Calculated properties

compound  space group  case  functional  remark  result  experimental value
Zr₄C₃O(201) slab  Cmmm  top layer Zr₄C₃O, then Zr₄C₃O  DFT (r2SCAN)  -  direction-averaged surface stress (tensile positive) 2.3 N/m  -
C-type scandium sesquioxide  -  Zr–Zr complex (Zr_Sc–Zr_Sc)  DFT (r2SCAN)  -  E(d = 4.92 Å) − E(nearest pair) for q = +2 (lowest found) -0.10 eV; E(d = 4.97 Å) − E(nearest pair) for q = +2 (lowest found) -0.11 eV  -
polar orthorhombic hafnium(IV) oxide  Pca2₁  Mg–Al complex (Mg_Hf–Al_Hf)  PBE0  the host may rearrange around Al_Hf–Mg_Hf(0); the host may rearrange around Al_Hf–Mg_Hf(-1)  (-/0) acceptor level above the valence band 1.47 eV  -
calcium difluoride  -  Oᵢ migration, fluorite-type, -2 charge state  DFT (r2SCAN)  In r2SCAN a form with the displaced host atom further from the guest, or the host further rearranged, lies up to 0.1 eV below the lowest compact form; this method missed its lab check  migration energy for three-dimensional diffusion 1.50 eV  -
BeCdGe2P4  I-4  P vacancy  r²SCAN with HSE06 band edges  further charges may be stable  (-/0) acceptor level above the valence band 0.72 eV; (-/0) acceptor level below the conduction band 0.99 eV  -
La₃Sn  Pm3̄m  -  DFT (r2SCAN)  -  atomic volume 32.1 Å³ per atom  volume 33.65 Å³/atom (diffraction)
Ca₃Au₄(101̄1) slab  R3̄  top layer a half layer of Au, then Ca, Au and Au  DFT (r2SCAN)  -  direction-averaged surface stress (tensile positive) 1.4 N/m  -
Sr₂LaGaO₅  Fmmm  antisite Sr on the La sublattice, Δμ at the growth limit of lowest defect ΔH_f  r²SCAN with HSE06 band edges  -  defect formation energy at mid-gap -1.13 eV  -